DFT results

According to hybrid DFT (HSE06), chalcopyrite BeSnAs2 in I-42d has a calculated bandgap energy of 1.3 eV. According to DFT (r2SCAN), delafossite CuAlO2 in R-3m has a clamped-ion permittivity ε_∞ computed with the r2SCAN functional of 5.25. In experiments on it, the electronic permittivity is 3.6 (single crystal, along c, refractive index from interference fringes). According to r2SCAN+U, double perovskite Sr2ZnTeO6 in I4/m has a D_calc of 6.14 g/cm^3. At the Boltzmann equation in PET-MAD, on a structure that the potential relaxed and DFT didn't level, Ga4SnO7 in Pmn2_1 (temperature: 300) shows an average κ_L at room temperature (MLIP, BTE) of 3.62 W/mK, a largest principal value of the lattice thermal conductivity tensor at room temperature (machine learning interatomic potential, phonon BTE) of 3.78 W/mK, a phonon thermal conductivity κ_ph in the direction where it is lowest, from the Boltzmann equation with an ML potential at room temperature of 3.46 W/mK, a ratio of largest to smallest principal lattice thermal conductivity at room temperature from the phonon Boltzmann equation with a machine-learnt potential of 1.09, a Tr(κ_L)/3 of the isotope-pure crystal at room temperature from the phonon Boltzmann equation with an ML interatomic potential of 3.64 W/mK and a mean frequency-normalised phonon linewidth at room temperature from MLIP-based Boltzmann transport of 1.60 %. At the DFT (r2SCAN) level, LaPd3Se4 in Pm-3n shows a K_0 of 92 GPa. According to DFT (r2SCAN), La3Bi7 in Cmmm has a net magnetization of 0.0 Bohr magnetons per atom. At the r2SCAN+rVV10 level, CdAs2 (110) in I4_122 shows a surface energy γ of 0.7 J/m². According to r2SCAN+U, Mg6NiO8 (210) in Fm-3m (non-spin-polarized) (remark: may be polar) has a surface energy γ of 1.9 J/m². According to DFT (r2SCAN), HoNiCu4 (10-10) in P-6m2 (non-spin-polarized) has a surface energy γ of 1.6 J/m². According to DFT (r2SCAN), Ti2NbBi (221) in P4_2/mmc has a surface energy γ of 1.5 J/m². According to DFT (r2SCAN), Ta6AlC4 in Cmcm has a D_calc of 13.71 g/cm^3, an energy above the lowest-energy combination of other phases of 68 meV per atom, an E_coh of 8.05 eV atom⁻¹ and a N(E_F) of 0.36 per eV per atom. According to DFT (r2SCAN), SnAs4O12 in Pbcn has a ΔH_f of -1.3 eV atom⁻¹.